Task: estimate the MACE-MPA-0 (machine-learned potential) result for Sr2ScBiSn2O9 (Cmmm) (remark: without LO-TO splitting).
Answer: highest Γ-point phonon frequency 762 cm^-1

Q: What does HSE06 give for CoGeIrMn (F-43m, #216) (remark: without LO-TO splitting)?
A: The highest Γ-point phonon frequency is 260 cm^-1.

Task: estimate the PET-OMat-S (machine-learned potential) result for Hg2MgSe5Zn2 (R3m, #160) (remark: without LO-TO splitting).
Answer: highest Γ-point phonon frequency 289 cm^-1

Task: estimate the PET-MAD-S 1.6 (machine-learned potential) result for ZrTa7C4 (Pm) (remark: without LO-TO splitting).
Answer: highest Γ-point phonon frequency 651 cm^-1

Q: What does PBEsol give for AsAuPb (P2_13, #198) (remark: without LO-TO splitting)?
A: The highest Γ-point phonon frequency is 183 cm^-1.

Task: estimate the PBEsol result for β-Si3N4 (P63/m) (-1.6% uniaxial strain along [0001]) (remark: without LO-TO splitting).
Answer: highest Γ-point phonon frequency 1056 cm^-1
As measured, unstrained Si3N4 (beta, P63/m) has a highest zone-centre phonon of 1045 cm⁻¹ (ceramic, 300 K, micro-Raman).

Task: estimate the PET-OMat-S (machine-learned potential) result for La2Ni2SnSiP2 (P4mm) (remark: without LO-TO splitting).
Answer: highest Γ-point phonon frequency 440 cm^-1

Q: What does MACE-MPA-0 (machine-learned potential) give for AgCo7 (Fmm2, #42) (remark: without LO-TO splitting)?
A: The highest Γ-point phonon frequency is 272 cm^-1.

Q: What does SevenNet-0 (machine-learned potential) give for As6Ga7Sb (R3m, #160) (remark: without LO-TO splitting)?
A: The highest Γ-point phonon frequency is 220 cm^-1.

Q: What does PBEsol give for Ba3Cl2O5Tb2 (I4/mmm, #139) (remark: without LO-TO splitting)?
A: The highest Γ-point phonon frequency is 643 cm^-1.

Q: What does PBEsol give for HgSe3Sn2 (I4/mmm, #139) (remark: without LO-TO splitting)?
A: The highest Γ-point phonon frequency is 126 cm^-1.

Task: estimate the PET-MAD-S 1.6 (machine-learned potential) result for InPtTi (P6_3/mmc, #194) (remark: without LO-TO splitting).
Answer: highest Γ-point phonon frequency 241 cm^-1

Q: What does MACE-MPA-0 (machine-learned potential) give for BiC2LiZr4 (P-6m2, #187) (remark: without LO-TO splitting)?
A: The highest Γ-point phonon frequency is 437 cm^-1.

Q: What does GAM give for AlSc2Zn (P4/mmm, #123) (remark: without LO-TO splitting)?
A: The highest Γ-point phonon frequency is 317 cm^-1.

Task: estimate the MACE-MPA-0 (machine-learned potential) result for GdIn4 (P21/m) (remark: without LO-TO splitting).
Answer: highest Γ-point phonon frequency 125 cm^-1

Q: What does HSE06 give for Au7Pb (Fm-3m) (remark: without LO-TO splitting)?
A: The highest Γ-point phonon frequency is 131 cm^-1.

Task: estimate the PBEsol result for C4MoSiTi2 (C2/m, #12) (remark: without LO-TO splitting).
Answer: highest Γ-point phonon frequency 760 cm^-1

Q: What does PBEsol give for Pb2NbO4 (I4/mmm) (remark: without LO-TO splitting)?
A: The highest Γ-point phonon frequency is 545 cm^-1.

Q: What does PBEsol give for CoMo5 (C2/m, #12) (remark: without LO-TO splitting)?
A: The highest Γ-point phonon frequency is 255 cm^-1.

Task: estimate the HSE06 result for LuSi2Y (Amm2, #38) (remark: without LO-TO splitting).
Answer: highest Γ-point phonon frequency 359 cm^-1

Task: estimate the PBEsol result for Ca4Hf3O10 (I4/mmm) (remark: without LO-TO splitting).
Answer: highest Γ-point phonon frequency 816 cm^-1

Task: estimate the rVV10 result for C10H6Cl2N2S2 (P-1) (remark: without LO-TO splitting).
Answer: highest Γ-point phonon frequency 3126 cm^-1

Task: estimate the HSE06 result for MoN4TiV2 (P-6m2, #187) (remark: without LO-TO splitting).
Answer: highest Γ-point phonon frequency 625 cm^-1

Q: What does MACE-MPA-0+D3(BJ) (machine-learned potential) give for AlIn2N6Sc3 (Pm, #6) (remark: without LO-TO splitting)?
A: The highest Γ-point phonon frequency is 607 cm^-1.